First-principles data

CuTe (P42/mnm); HSE; cell volume per atom 25 Å3/atom; vs measured: CuTe (Pmmn): volume 21.37 Å³/atom (diffraction)
Ca4TaSbN6 (No. 5); HSE; theoretical density 4.845 g/cm3; average nearest-neighbor distance 2.112 Å; cell parameter a 10.43 Å; unit-cell parameter b 6.774 Å; unit-cell edge length c 6.000 Å; conventional unit cell angle β 117.8 deg
TlGaS2 (No. 140); sX-LDA; average DOS within approximately ±0.2 eV of the Fermi level 0.080 states/eV per atom
Na2TaNb5O16 (No. 1); GGA-PBEsol (remark: doubtful: the cell isn't fully relaxed); vt (polycrystal) 3.173 km/s; ΘD (elastic) 457.8 K